{"compound": "Cr2 O9 W2", "space_group": "Pmmn", "method": "r2SCAN", "net magnetization [μ_B/atom]": 0.00}
{"compound": "Mg7 S24 Sc5 Ti6", "space_group": "P-3m1", "system": "double counting: fixed, bands: r2scan, kelvin: 600", "method": "r2SCAN+DMFT at 600 K with a fixed double counting, paramagnetic", "band gap of the paramagnetic state from DMFT [eV]": 0.0, "maximum single-axis long-lived local moment of the paramagnetic phase from DMFT [μ_B]": 0.56, "maximum instantaneous local moment along a single axis (DMFT) [μ_B]": 1.47}
{"compound": "Li1 Ni1 O4 P1", "space_group": "Pnma", "method": "HSE06", "theoretical minimum direct band gap [eV]": 5.63, "crystallographic density D_x [g/cm^3]": 3.87, "signed distance to the hull of all other phases (positive above) [meV per atom]": -7, "lab value": "optical gap = 5.1 eV (powder, main absorption edge in diffuse reflectance)"}
{"compound": "In1 La1 N5 Sc3", "space_group": "P3", "method": "r2SCAN", "crystallographic density D_x [g/cm^3]": 5.59, "signed distance to the hull of all other phases (positive above) [meV per atom]": 86, "cohesive energy (E_coh) [eV per atom]": 5.78}
{"compound": "Cr1 In1 O4", "space_group": "Cmcm", "system": "u: 9.0, double counting: following, bands: r2scan, kelvin: 600", "method": "r2SCAN+DMFT at 600 K with U = 9 eV, paramagnetic", "band gap of the paramagnetic state from DMFT [eV]": 0.0, "maximum single-axis long-lived local moment of the paramagnetic phase from DMFT [μ_B]": 0.96, "maximum instantaneous local moment along a single axis (DMFT) [μ_B]": 1.77}
{"compound": "Fe1 O3 Sc1 (11-20) surface", "space_group": "P63cm", "method": "r2SCAN+U", "VBM depth below vacuum [eV]": 5.84}
{"compound": "Cr1 Ru1 Te3", "space_group": "Pmn21", "method": "r2SCAN+rVV10", "volume per atom [Å³ per atom]": 23.1}
{"compound": "ZnSnSiO5", "space_group": "Pnnm", "method": "r2SCAN+rVV10", "formation energy [eV per atom]": -2.18}
{"compound": "S7 Te1", "space_group": "P21/c", "method": "r2SCAN+rVV10", "net magnetization [μ_B/atom]": 0.00}
{"compound": "Sc2W", "space_group": "I4/mcm", "method": "r2SCAN", "formation energy [eV per atom]": 0.29}
{"compound": "LiNbO3-type FeInO3", "space_group": "R3c", "method": "HSE06", "theoretical energy gap [eV]": 3.62}
{"compound": "pseudowollastonite-type BaGeO3 (1 1 0) surface", "space_group": "C2/c", "method": "r2SCAN", "specific surface energy [J/m2]": 0.62}
{"compound": "Na4MgTi4Te9", "space_group": "P3m1", "method": "r2SCAN", "site magnetic moment (max.) [μ_B]": 0.96, "spontaneous magnetization [T]": 0.00, "modulus of the electron spin polarization P(E_F) [%]": 38, "ferromagnetic stabilization energy relative to the lowest competing magnetic order [meV per magnetic atom]": -13}
{"compound": "Bi1 Co5 Ti1", "space_group": "P21/m", "method": "the learned potential PET-OMATPES, at its own relaxed structure and not DFT's", "volume after relaxation with a machine learning potential [Å³ per atom]": 13.60, "formation energy ΔE_f with structures relaxed and evaluated by a machine-learned interatomic potential [eV per atom]": -0.018, "ML-potential decomposition energy (negative if stable, all structures relaxed with the same potential) [meV per atom]": 104}
{"compound": "Ge4 Sr1", "space_group": "P21/m", "method": "r2SCAN+rVV10", "crystallographic density D_x [g/cm^3]": 5.03, "signed distance to the hull of all other phases (positive above) [meV per atom]": 98, "cohesive energy (E_coh) [eV per atom]": 3.90}
{"compound": "Cr2 Ir3 Ti1", "space_group": "Pmma", "method": "r2SCAN", "crystallographic density D_x [g/cm^3]": 14.33, "signed distance to the hull of all other phases (positive above) [meV per atom]": 26, "cohesive energy (E_coh) [eV per atom]": 6.00, "density of states at the Fermi energy [per eV per atom]": 0.77}
{"compound": "In3 O6 W1", "space_group": "P-1", "method": "HSE06", "volume per atom [Å³ per atom]": 12.4}
{"compound": "C1 La1 Th1", "space_group": "P-3m1", "method": "r2SCAN+rVV10", "vacuum level offset ΔE_vac between the two sides of an isolated layer [eV]": 0.00, "theoretical E_g(monolayer) − E_g(bulk) [eV]": 0.00, "areal magnetization of an isolated monolayer [μB per nm²]": 0, "exfoliation energy per unit area [meV/Å^2]": 79.9}
{"compound": "ordered ZnTe0.6Se0.4", "space_group": "C2", "method": "r2SCAN+rVV10", "volume per atom [Å³ per atom]": 25.7}
{"compound": "Ag1 Ba1 Ta1", "space_group": "Pmmn", "method": "r2SCAN", "net magnetization [μ_B/atom]": 0.00}
{"compound": "Ba2 H3 La1 O6 Ti3", "space_group": "P-3m1", "method": "r2SCAN", "shear modulus G [GPa]": 63, "elastic modulus (E) [GPa]": 162}
{"compound": "Ca1 Mg3 Nb5", "space_group": "Cm", "method": "r2SCAN", "net magnetization [μ_B/atom]": 0.00}
{"compound": "Sb1 Sr1", "space_group": "C2/m", "method": "the learned potential PET-MAD, at its own relaxed structure and not DFT's", "volume after relaxation with a machine learning potential [Å³ per atom]": 35.04, "formation energy ΔE_f with structures relaxed and evaluated by a machine-learned interatomic potential [eV per atom]": -1.100, "ML-potential decomposition energy (negative if stable, all structures relaxed with the same potential) [meV per atom]": 60}
{"compound": "Se1 Tl2", "space_group": "P63/mmc", "method": "r2SCAN+rVV10", "volume per atom [Å³ per atom]": 32.6}